At the BLYP level, PrAlO3 (R-3c) shows an ion-clamped dielectric constant of 4.48.

According to rev-vdW-DF2, Re3B (Cmcm) (remark: from a calculation that gave no moduli) has an elastic stiffness coefficient c11 of 598 GPa, an elastic stiffness coefficient c12 of 271 GPa, an elastic stiffness coefficient c13 of 266 GPa, an elastic stiffness coefficient c33 of 561 GPa, an elastic stiffness coefficient c44 of -53.1 GPa and an elastic stiffness coefficient c66 of 235 GPa.

At the revPBE+D3 level, orthorhombic SnSe (Pnma) shows an ε(0) of 65. Measurements on SnSe (Pnma) find a static permittivity of 45 (orthorhombic, distorted NaCl).

At the optB86b-vdW level, tetragonal TlS (I4/mcm) shows a computed smallest direct gap of 0.88 eV. Experimentally, TlS (TlS II, α-NaFeO2 type, R-3m) has an optical gap of 1.0 eV (298 K, high-pressure phase retained at ambient pressure, uncertainty 0.1 eV, optical absorption).

At the r2SCAN level, BaFeSi4O10 (P4/ncc) shows an a-axis lattice constant of 7.531 angstrom and a c-axis lattice parameter of 16.211 angstrom. When it is measured, a = 7.516, c = 16.077 Å (gillespite).

At the r2SCAN level, A15 V3Ge (Pm-3n) shows an isotropic modulus of rigidity of 65.6 GPa, a Young's modulus (isotropic average) of 177 GPa, an aggregate Poisson's ratio of 0.350, an elastic stiffness coefficient c11 of 294 GPa, an elastic stiffness coefficient c12 of 149 GPa and an elastic stiffness coefficient c13 of 149 GPa. In the lab, it shows a C11 of 291.4 GPa (A15, single crystal, 298 K) and a C12 of 108.2 GPa (A15, single crystal, 298 K).

According to PBEsol, Reuss's bound at 300 K, on the crystal relaxed again in that, Ti2InC (P63/mmc) has an incompressibility of 133 GPa. In experiments on it, the bulk modulus is 148 GPa (211 MAX phase, hexagonal, powder, 300 K, high-pressure synchrotron XRD in DAC).

At the r2SCAN level, NaMnF3 (Pnma) shows an incompressibility of 67 GPa.

According to rev-vdW-DF2, alpha-Sn (Fd-3m) has an isotropic modulus of rigidity of 20.2 GPa, a Young's modulus (isotropic average) of 51.3 GPa, an aggregate Poisson's ratio of 0.272, an elastic stiffness coefficient c11 of 56.3 GPa, an elastic stiffness coefficient c12 of 28.1 GPa and an elastic stiffness coefficient c13 of 28.1 GPa. Experimentally, it has a C11 of 69 GPa (cubic, single crystal) and a C12 of 29 GPa (diamond). Experimentally, Sn (I41/amd) has a Young's modulus of 55 GPa (298 K). Experimentally, Sn (tetragonal, I41/amd) has a Poisson's ratio of 0.33 (298 K). Experimentally, Sn (β, I41/amd) has a shear modulus of 18.4 GPa (293 K).

According to rVV10, Reuss's bound, as under hydrostatic pressure, kagome CsTi3Bi5 has an incompressibility of 25 GPa.

According to LDA, CrOCl (Pmmn) has an E_f of -1.7 eV/atom. Experiment gives CrOCl (Pmmn) a formation enthalpy of -139 kcal/mol.

At the BLYP level, CsBi4Te6 (C2/m) (remark: it relaxed far from the starting structure) shows an E_f of -0.4 eV/atom.